Calculated properties

Q: What does HSE06 give for dolomite-type MgSnB2O6?
A: The largest principal value of the lattice thermal conductivity tensor at 300 K (HSE06, phonon BTE) is 15.94 W m-1 K-1.

Q: What does HSE06 give for Cd7CaO8 in P-6m2 (temperature: 300)?
A: The largest principal value of the lattice thermal conductivity tensor at 300 K (HSE06, phonon BTE) is 16.94 W m-1 K-1, the orientation-averaged phonon thermal conductivity at 300 K excluding phonon-isotope scattering (BTE with the HSE06 hybrid functional) is 11.85 W m-1 K-1, the τ_4ph⁻¹/τ_tot⁻¹ for heat-carrying phonons at T = 300 K (HSE06, Boltzmann equation) is 12.2 %, the HSE06 BTE mean free path Λ50 at 50% thermal conductivity accumulation at 300 K is 123.1 nm, the a-axis lattice thermal conductivity at 300 K (BTE, HSE06) is 9.04 W m-1 K-1 and the bb component of the lattice thermal conductivity tensor at 300 K (BTE with HSE06 force constants) is 9.04 W m-1 K-1.

Q: What does HSE06 give for cadmium orthosilicate in Pnma (temperature: 300)?
A: The largest principal value of the lattice thermal conductivity tensor at 300 K (HSE06, phonon BTE) is 4.45 W m-1 K-1, the orientation-averaged phonon thermal conductivity at 300 K excluding phonon-isotope scattering (BTE with the HSE06 hybrid functional) is 3.76 W m-1 K-1, the τ_4ph⁻¹/τ_tot⁻¹ for heat-carrying phonons at T = 300 K (HSE06, Boltzmann equation) is 15.8 %, the HSE06 BTE mean free path Λ50 at 50% thermal conductivity accumulation at 300 K is 66.9 nm, the a-axis lattice thermal conductivity at 300 K (BTE, HSE06) is 3.37 W m-1 K-1 and the bb component of the lattice thermal conductivity tensor at 300 K (BTE with HSE06 force constants) is 4.45 W m-1 K-1.

Q: What does HSE06 give for InOF in Fddd (temperature: 300)?
A: The largest principal value of the lattice thermal conductivity tensor at 300 K (HSE06, phonon BTE) is 4.07 W m-1 K-1, the orientation-averaged phonon thermal conductivity at 300 K excluding phonon-isotope scattering (BTE with the HSE06 hybrid functional) is 3.45 W m-1 K-1, the τ_4ph⁻¹/τ_tot⁻¹ for heat-carrying phonons at T = 300 K (HSE06, Boltzmann equation) is 21.0 %, the HSE06 BTE mean free path Λ50 at 50% thermal conductivity accumulation at 300 K is 4.9 nm, the a-axis lattice thermal conductivity at 300 K (BTE, HSE06) is 3.30 W m-1 K-1 and the bb component of the lattice thermal conductivity tensor at 300 K (BTE with HSE06 force constants) is 4.07 W m-1 K-1.

Q: What does HSE06 give for zinc telluride in F-43m (temperature: 300)?
A: The largest principal value of the lattice thermal conductivity tensor at 300 K (HSE06, phonon BTE) is 17.26 W m-1 K-1, the orientation-averaged phonon thermal conductivity at 300 K excluding phonon-isotope scattering (BTE with the HSE06 hybrid functional) is 17.91 W m-1 K-1, the τ_4ph⁻¹/τ_tot⁻¹ for heat-carrying phonons at T = 300 K (HSE06, Boltzmann equation) is 19.5 %, the HSE06 BTE mean free path Λ50 at 50% thermal conductivity accumulation at 300 K is 344.8 nm, the a-axis lattice thermal conductivity at 300 K (BTE, HSE06) is 17.26 W m-1 K-1 and the bb component of the lattice thermal conductivity tensor at 300 K (BTE with HSE06 force constants) is 17.26 W m-1 K-1.
In experiments on it, the thermal conductivity is 18 W/(m K) (300 K).

Task: estimate the HSE06 result for Y2Ca2O5 in Cmce (temperature: 300).
Answer: largest principal value of the lattice thermal conductivity tensor at 300 K (HSE06, phonon BTE) 3.26 W m-1 K-1, orientation-averaged phonon thermal conductivity at 300 K excluding phonon-isotope scattering (BTE with the HSE06 hybrid functional) 3.06 W m-1 K-1, τ_4ph⁻¹/τ_tot⁻¹ for heat-carrying phonons at T = 300 K (HSE06, Boltzmann equation) 11.4 %, HSE06 BTE mean free path Λ50 at 50% thermal conductivity accumulation at 300 K 9.8 nm, a-axis lattice thermal conductivity at 300 K (BTE, HSE06) 3.23 W m-1 K-1 and bb component of the lattice thermal conductivity tensor at 300 K (BTE with HSE06 force constants) 2.67 W m-1 K-1

Task: estimate the HSE06 result for RuBaO4 in I41/a (temperature: 300) (remark: without scattering by spins).
Answer: largest principal value of the lattice thermal conductivity tensor at 300 K (HSE06, phonon BTE) 1.63 W m-1 K-1, orientation-averaged phonon thermal conductivity at 300 K excluding phonon-isotope scattering (BTE with the HSE06 hybrid functional) 1.53 W m-1 K-1, a-axis lattice thermal conductivity at 300 K (BTE, HSE06) 1.63 W m-1 K-1, bb component of the lattice thermal conductivity tensor at 300 K (BTE with HSE06 force constants) 1.63 W m-1 K-1 and c-axis lattice thermal conductivity at 300 K from the Boltzmann transport equation with HSE06 1.32 W m-1 K-1

Task: estimate the HSE06 result for Ba2Zr7O16 in R-3.
Answer: largest principal value of the lattice thermal conductivity tensor at 300 K (HSE06, phonon BTE) 5.69 W m-1 K-1

Q: What does HSE06 give for TiSe2O6 in P21/c (temperature: 300, grain: 50)?
A: The largest principal value of the lattice thermal conductivity tensor at 300 K (HSE06, phonon BTE) is 3.28 W m-1 K-1, the orientation-averaged phonon thermal conductivity at 300 K excluding phonon-isotope scattering (BTE with the HSE06 hybrid functional) is 2.65 W m-1 K-1, the τ_4ph⁻¹/τ_tot⁻¹ for heat-carrying phonons at T = 300 K (HSE06, Boltzmann equation) is 22.2 %, the HSE06 BTE mean free path Λ50 at 50% thermal conductivity accumulation at 300 K is 10.5 nm, the a-axis lattice thermal conductivity at 300 K (BTE, HSE06) is 3.27 W m-1 K-1 and the bb component of the lattice thermal conductivity tensor at 300 K (BTE with HSE06 force constants) is 2.19 W m-1 K-1.

Q: What does HSE06 give for MgZr(BO3)2 in R-3 (temperature: 300)?
A: The largest principal value of the lattice thermal conductivity tensor at 300 K (HSE06, phonon BTE) is 9.56 W m-1 K-1, the orientation-averaged phonon thermal conductivity at 300 K excluding phonon-isotope scattering (BTE with the HSE06 hybrid functional) is 8.99 W m-1 K-1, the τ_4ph⁻¹/τ_tot⁻¹ for heat-carrying phonons at T = 300 K (HSE06, Boltzmann equation) is 4.5 %, the HSE06 BTE mean free path Λ50 at 50% thermal conductivity accumulation at 300 K is 28.4 nm, the a-axis lattice thermal conductivity at 300 K (BTE, HSE06) is 9.56 W m-1 K-1 and the bb component of the lattice thermal conductivity tensor at 300 K (BTE with HSE06 force constants) is 9.56 W m-1 K-1.

Task: estimate the HSE06 result for cubic dimagnesium silicide.
Answer: largest principal value of the lattice thermal conductivity tensor at 300 K (HSE06, phonon BTE) 11.65 W m-1 K-1

Task: estimate the HSE06 result for 8H-SiC in P63mc.
Answer: largest principal value of the lattice thermal conductivity tensor at 300 K (HSE06, phonon BTE) 432.98 W m-1 K-1

Task: estimate the HSE06 result for larnite (calcium orthosilicate) (temperature: 300).
Answer: largest principal value of the lattice thermal conductivity tensor at 300 K (HSE06, phonon BTE) 2.84 W m-1 K-1, orientation-averaged phonon thermal conductivity at 300 K excluding phonon-isotope scattering (BTE with the HSE06 hybrid functional) 2.46 W m-1 K-1, τ_4ph⁻¹/τ_tot⁻¹ for heat-carrying phonons at T = 300 K (HSE06, Boltzmann equation) 13.8 %, HSE06 BTE mean free path Λ50 at 50% thermal conductivity accumulation at 300 K 10.2 nm, a-axis lattice thermal conductivity at 300 K (BTE, HSE06) 2.18 W m-1 K-1 and bb component of the lattice thermal conductivity tensor at 300 K (BTE with HSE06 force constants) 2.84 W m-1 K-1

Q: What does HSE06 give for PbSnB2O6 in R-3?
A: The largest principal value of the lattice thermal conductivity tensor at 300 K (HSE06, phonon BTE) is 4.88 W m-1 K-1.

Task: estimate the HSE06 result for ZrCrO4 in C2/c (temperature: 300) (remark: without scattering by spins).
Answer: largest principal value of the lattice thermal conductivity tensor at 300 K (HSE06, phonon BTE) 8.26 W m-1 K-1, orientation-averaged phonon thermal conductivity at 300 K excluding phonon-isotope scattering (BTE with the HSE06 hybrid functional) 6.75 W m-1 K-1, a-axis lattice thermal conductivity at 300 K (BTE, HSE06) 7.44 W m-1 K-1, bb component of the lattice thermal conductivity tensor at 300 K (BTE with HSE06 force constants) 5.15 W m-1 K-1 and c-axis lattice thermal conductivity at 300 K from the Boltzmann transport equation with HSE06 7.33 W m-1 K-1

Q: What does HSE06 give for PbZn2SnN4 in Pmn21?
A: The largest principal value of the lattice thermal conductivity tensor at 300 K (HSE06, phonon BTE) is 34.83 W m-1 K-1.

Task: estimate the HSE06 result for LiNiMnO4 in Imma (temperature: 300) (remark: without scattering by spins).
Answer: largest principal value of the lattice thermal conductivity tensor at 300 K (HSE06, phonon BTE) 25.84 W m-1 K-1, orientation-averaged phonon thermal conductivity at 300 K excluding phonon-isotope scattering (BTE with the HSE06 hybrid functional) 23.70 W m-1 K-1, a-axis lattice thermal conductivity at 300 K (BTE, HSE06) 24.55 W m-1 K-1, bb component of the lattice thermal conductivity tensor at 300 K (BTE with HSE06 force constants) 25.84 W m-1 K-1 and c-axis lattice thermal conductivity at 300 K from the Boltzmann transport equation with HSE06 19.14 W m-1 K-1

Q: What does HSE06 give for alpha-lanthanum metaborate?
A: The largest principal value of the lattice thermal conductivity tensor at 300 K (HSE06, phonon BTE) is 9.28 W m-1 K-1.

Q: What does HSE06 give for GaCdSbTe in R3m (temperature: 300)?
A: The largest principal value of the lattice thermal conductivity tensor at 300 K (HSE06, phonon BTE) is 8.64 W m-1 K-1, the orientation-averaged phonon thermal conductivity at 300 K excluding phonon-isotope scattering (BTE with the HSE06 hybrid functional) is 8.18 W m-1 K-1, the τ_4ph⁻¹/τ_tot⁻¹ for heat-carrying phonons at T = 300 K (HSE06, Boltzmann equation) is 17.7 %, the HSE06 BTE mean free path Λ50 at 50% thermal conductivity accumulation at 300 K is 65.2 nm, the a-axis lattice thermal conductivity at 300 K (BTE, HSE06) is 8.64 W m-1 K-1 and the bb component of the lattice thermal conductivity tensor at 300 K (BTE with HSE06 force constants) is 8.64 W m-1 K-1.

Task: estimate the HSE06 result for NiAu2GeO4 in P2/m (temperature: 300) (remark: without scattering by spins).
Answer: largest principal value of the lattice thermal conductivity tensor at 300 K (HSE06, phonon BTE) 27.96 W m-1 K-1, orientation-averaged phonon thermal conductivity at 300 K excluding phonon-isotope scattering (BTE with the HSE06 hybrid functional) 20.75 W m-1 K-1, a-axis lattice thermal conductivity at 300 K (BTE, HSE06) 14.86 W m-1 K-1, bb component of the lattice thermal conductivity tensor at 300 K (BTE with HSE06 force constants) 18.76 W m-1 K-1 and c-axis lattice thermal conductivity at 300 K from the Boltzmann transport equation with HSE06 26.64 W m-1 K-1

Q: What does HSE06 give for InO in I4/mmm (temperature: 300)?
A: The largest principal value of the lattice thermal conductivity tensor at 300 K (HSE06, phonon BTE) is 23.91 W m-1 K-1, the orientation-averaged phonon thermal conductivity at 300 K excluding phonon-isotope scattering (BTE with the HSE06 hybrid functional) is 22.71 W m-1 K-1, the τ_4ph⁻¹/τ_tot⁻¹ for heat-carrying phonons at T = 300 K (HSE06, Boltzmann equation) is 5.8 %, the HSE06 BTE mean free path Λ50 at 50% thermal conductivity accumulation at 300 K is 117.8 nm, the a-axis lattice thermal conductivity at 300 K (BTE, HSE06) is 23.91 W m-1 K-1 and the bb component of the lattice thermal conductivity tensor at 300 K (BTE with HSE06 force constants) is 23.91 W m-1 K-1.

Task: estimate the HSE06 result for Sn2HgMgP4 in I-4 (temperature: 300).
Answer: largest principal value of the lattice thermal conductivity tensor at 300 K (HSE06, phonon BTE) 5.97 W m-1 K-1, orientation-averaged phonon thermal conductivity at 300 K excluding phonon-isotope scattering (BTE with the HSE06 hybrid functional) 5.87 W m-1 K-1, τ_4ph⁻¹/τ_tot⁻¹ for heat-carrying phonons at T = 300 K (HSE06, Boltzmann equation) 17.3 %, HSE06 BTE mean free path Λ50 at 50% thermal conductivity accumulation at 300 K 194.0 nm, a-axis lattice thermal conductivity at 300 K (BTE, HSE06) 5.97 W m-1 K-1 and bb component of the lattice thermal conductivity tensor at 300 K (BTE with HSE06 force constants) 5.97 W m-1 K-1

Task: estimate the HSE06+D3 result for Sr2SCl2 in P-3m1 (temperature: 300).
Answer: largest principal value of the lattice thermal conductivity tensor at 300 K (HSE06, phonon BTE) 2.09 W m-1 K-1, orientation-averaged phonon thermal conductivity at 300 K excluding phonon-isotope scattering (BTE with the HSE06 hybrid functional) 2.02 W m-1 K-1, τ_4ph⁻¹/τ_tot⁻¹ for heat-carrying phonons at T = 300 K (HSE06, Boltzmann equation) 17.0 %, HSE06 BTE mean free path Λ50 at 50% thermal conductivity accumulation at 300 K 8.6 nm, a-axis lattice thermal conductivity at 300 K (BTE, HSE06) 2.09 W m-1 K-1 and bb component of the lattice thermal conductivity tensor at 300 K (BTE with HSE06 force constants) 2.09 W m-1 K-1

Task: estimate the HSE06 result for LaYO2(O2) in Cm (temperature: 300).
Answer: largest principal value of the lattice thermal conductivity tensor at 300 K (HSE06, phonon BTE) 8.25 W m-1 K-1, orientation-averaged phonon thermal conductivity at 300 K excluding phonon-isotope scattering (BTE with the HSE06 hybrid functional) 7.38 W m-1 K-1, τ_4ph⁻¹/τ_tot⁻¹ for heat-carrying phonons at T = 300 K (HSE06, Boltzmann equation) 5.4 %, HSE06 BTE mean free path Λ50 at 50% thermal conductivity accumulation at 300 K 27.7 nm, a-axis lattice thermal conductivity at 300 K (BTE, HSE06) 8.09 W m-1 K-1 and bb component of the lattice thermal conductivity tensor at 300 K (BTE with HSE06 force constants) 7.88 W m-1 K-1

Q: What does HSE06 give for stannite CZGeS?
A: The largest principal value of the lattice thermal conductivity tensor at 300 K (HSE06, phonon BTE) is 8.42 W m-1 K-1.

Q: What does HSE06 give for CuBe2GaSe4 in I-42m?
A: The largest principal value of the lattice thermal conductivity tensor at 300 K (HSE06, phonon BTE) is 17.30 W m-1 K-1.

Q: What does HSE06 give for Sr2GaTaO6 in I4/m?
A: The largest principal value of the lattice thermal conductivity tensor at 300 K (HSE06, phonon BTE) is 4.66 W m-1 K-1.

Q: What does HSE06 give for In2BaP2 in P21/m?
A: The largest principal value of the lattice thermal conductivity tensor at 300 K (HSE06, phonon BTE) is 4.21 W m-1 K-1 and the HSE06 gain in phonon thermal conductivity at 300 K on removing isotope scattering is 0.4 %.

Task: estimate the HSE06 result for WZ indium monophosphide.
Answer: largest principal value of the lattice thermal conductivity tensor at 300 K (HSE06, phonon BTE) 70.85 W m-1 K-1

Task: estimate the HSE06 result for ZnCd3Se4 in I-42m (temperature: 300).
Answer: largest principal value of the lattice thermal conductivity tensor at 300 K (HSE06, phonon BTE) 6.56 W m-1 K-1, orientation-averaged phonon thermal conductivity at 300 K excluding phonon-isotope scattering (BTE with the HSE06 hybrid functional) 6.56 W m-1 K-1, τ_4ph⁻¹/τ_tot⁻¹ for heat-carrying phonons at T = 300 K (HSE06, Boltzmann equation) 17.1 %, HSE06 BTE mean free path Λ50 at 50% thermal conductivity accumulation at 300 K 190.5 nm, a-axis lattice thermal conductivity at 300 K (BTE, HSE06) 6.56 W m-1 K-1 and bb component of the lattice thermal conductivity tensor at 300 K (BTE with HSE06 force constants) 6.56 W m-1 K-1

Q: What does HSE06 give for Th2CN4 in P-3m1 (temperature: 300)?
A: The largest principal value of the lattice thermal conductivity tensor at 300 K (HSE06, phonon BTE) is 10.59 W m-1 K-1, the orientation-averaged phonon thermal conductivity at 300 K excluding phonon-isotope scattering (BTE with the HSE06 hybrid functional) is 8.69 W m-1 K-1, the τ_4ph⁻¹/τ_tot⁻¹ for heat-carrying phonons at T = 300 K (HSE06, Boltzmann equation) is 15.0 %, the HSE06 BTE mean free path Λ50 at 50% thermal conductivity accumulation at 300 K is 32.2 nm, the a-axis lattice thermal conductivity at 300 K (BTE, HSE06) is 10.59 W m-1 K-1 and the bb component of the lattice thermal conductivity tensor at 300 K (BTE with HSE06 force constants) is 10.59 W m-1 K-1.

Q: What does HSE06 give for orthorhombic zinc tin nitride in Pna21?
A: The largest principal value of the lattice thermal conductivity tensor at 300 K (HSE06, phonon BTE) is 47.87 W m-1 K-1 and the HSE06 gain in phonon thermal conductivity at 300 K on removing isotope scattering is 15.2 %.